Hf2CS MAX phase (P63/mmc): calculated and measured properties

### Lattice constant c
| source | value | notes |
|---|---|---|
| DFT-PBEsol | 11.97 Å | calculated |
| DFT-r2SCAN | 12 Å | calculated |
| measured | 11.99 Å | MAX phase |
| measured | 12.017 Å | powder XRD |

### Lattice constant a
| source | value | notes |
|---|---|---|
| DFT-r2SCAN | 3.374 Å | calculated |
| DFT-PBEsol | 3.351 Å | calculated |
| measured | 3.37 Å | powder, 303 K, X-ray diffraction |
| measured | 3.36 Å | MAX phase |
| measured | 3.369 Å | powder XRD |